DFT results

| formula | space group | case | functional | remark | result | experiment |
|---|---|---|---|---|---|---|
| PdAs2O6 | P-31m | (11-20) surface, 9.8 Å film | r2SCAN | - | mean nearest-neighbour (NN) spacing 1.821 angstrom; film thickness measured between the outermost atomic centers 9.081 angstrom; minimum nearest-neighbour distance 1.696 angstrom | - |
| CuPtRhNb (100) | #119 | 7.8 Å film | vdW-DF3-opt1 | - | DOS within ~0.2 eV of EF 1.028 states/eV per atom | - |
| ordered W₀.₈Mo₀.₂C | #187 | Ti incorporated on the W sublattice (TiW) (site 1 of 2), 1 in 16 | r2SCAN | - | unit-cell parameter a 2.914 angstrom; length of lattice vector c 14.14 angstrom; doped-site bond distance d_avg, averaged over the 6 nearest neighbours 2.222 angstrom; lattice volume change on a per-atom basis 0.036 % | - |
| ordered InGaTe₁.₅S₁.₅ | #8 | - | LDA | doubtful: it includes the strain energy of another functional's geometry | energy relative to the composition-weighted average of InGaS₃ and InGaTe₃ in their Cmc21 forms 56.72 meV/atom | - |
| GaPt₂Sc₂ | #71 | Ge incorporated on the Ga sublattice (GeGa), 1 in 6 | PET-MAD-S 1.6 (machine-learned potential) | - | substitution energy E_sub 0.34 eV | - |
| Pd₄BaB | #62 | neutral Pd self-interstitial (Pdᵢ), 24-atom cell | HSE06 | - | DOS within ~0.4 eV of EF 0.223 states/eV per atom | - |
| AgCuAl2Se4 | Amm2 | - | r2SCAN | - | volume per atom 23.1 Å³/atom | - |
| CuCoIrSi | #216 | neutral Ir vacancy (VIr), 32-atom cell | PBEsol | - | mean radial shift ⟨Δr⟩ of the defect's first neighbours (negative if inward) -0.320 angstrom; maximum host-atom displacement 0.677 angstrom | - |
| Sc₅Si₂Te₂ (100) | #64 | 14.2 Å film | PBEsol | - | surface formation energy 0.54 J m⁻² | - |
| Na3FeF6 | P21/c | neutral Fe vacancy, 40-atom cell | r2SCAN+rVV10 | - | net spin magnetization integrated over the cell 12 μ_B; maximum spin magnetic moment on a single atom 3.305 μ_B | - |
| In₂Co | - | (101) film, about 8 Å thick, with Ir for the outermost Co | HSE06 | - | net magnetic moment μ 0.32 μB per atom | - |
| KHBr2 | I4/mcm | - | HSE06 | - | volume per atom 28.9 Å³/atom | - |
| ordered Zr₀.₅Ti₀.₅GeO₄ | #8 | neutral H interstitial (Hᵢ), 36-atom cell | LDA | doubtful: the moment doesn't fit the electron count, so bands are partly filled on this k-mesh | net spin magnetization integrated over the cell 0.817 μ_B; maximum spin magnetic moment on a single atom 0.550 μ_B | - |
| V2OH2F2 | C2/c | - | PET-OMat-S (machine-learned potential) | - | bulk elastic modulus 58 GPa | - |
| NbCo4Pt | F-43m | neutral Pt-on-Co antisite, 24-atom cell | HSE06 | - | DOS within ~0.4 eV of EF 0.365 states/eV per atom; spin polarisation in the vicinity of the Fermi level -35.81 %; net spin magnetization integrated over the cell 26.55 μ_B; maximum spin magnetic moment on a single atom 2.148 μ_B | - |
| CuNiRu₂ | #10 | neutral Ni-on-Cu antisite (NiCu), 32-atom cell, from the pure elements | r2SCAN+rVV10 | - | formation enthalpy -0.32 eV | - |
| NbTiY₂Ge₂ | #115 | neutral Nb-on-Y antisite (NbY), 24-atom cell, from the pure elements | TM | doubtful: it includes the strain energy of another functional's geometry | formation enthalpy 1.39 eV | - |
| K₈Na₄P₂BiSb | #44 | - | MACE-MPA-0 (machine-learned potential) | - | volume per atom 34.9 Å³/atom | - |
| InAl₅PAs₅ | #146 | - | HSE06 | - | mass density 3.899 g cm⁻³; mean nearest-neighbour (NN) spacing 2.433 angstrom; unit-cell parameter a 6.973 angstrom; length of lattice vector c 19.89 angstrom; average distance d_avg from In to the 4 nearest atoms 2.592 angstrom; average distance d_avg from Al to the 4 nearest atoms 2.450 angstrom | - |
| Ba₂N₂F (010) | #15 | 8.2 Å film | r2SCAN | - | electron affinity 0.92 eV | - |
| GaAgTe₂ | #160 | - | PBEsol | - | volume per atom 30.4 Å³/atom | GaAgTe2 (I-42d): volume 29.51 Å³/atom (diffraction) |
| Sr6AgCu | P-31c | Pd substituting for Ag, 1 in 4 | optB88-vdW | doubtful: it includes the strain energy of another functional's geometry | substitution energy E_sub -0.90 eV | - |
| HfZrNbN3 | P-6m2 | W substituting for Hf, 1 in 8 | HSE06 | - | DOS within ~0.4 eV of EF 0.200 states/eV per atom | - |
| cubic antiperovskite Ca₃GeO | - | - | LDA | - | volume per atom 19.5 Å³/atom | volume 21.14 Å³/atom (diffraction) |